Calculated properties

formula, space group, system, theory, remark, result, experimental value
ilmenite nickel titanium oxide, "R-3, no. 148", uniaxial [0001] strain of -1%, rigid-ion Morse (force field), -, atomic volume 10 Å³ per atom, unstrained NiTiO3 (R-3): volume 10.11 Å³/atom (diffraction)
gallium monosulfide (GaS), "P-3m1, no. 164", -, HSE06+D3, doubtful: the result may have an error that comes from the set-up or the analysis, G_H 18.39 GPa; VRH-averaged elastic modulus E 40.79 GPa; single-crystal elastic constant C11 113.1 GPa; single-crystal elastic constant C12 23.84 GPa; single-crystal elastic constant C13 -5.73 GPa; single-crystal elastic constant C33 8.23 GPa, -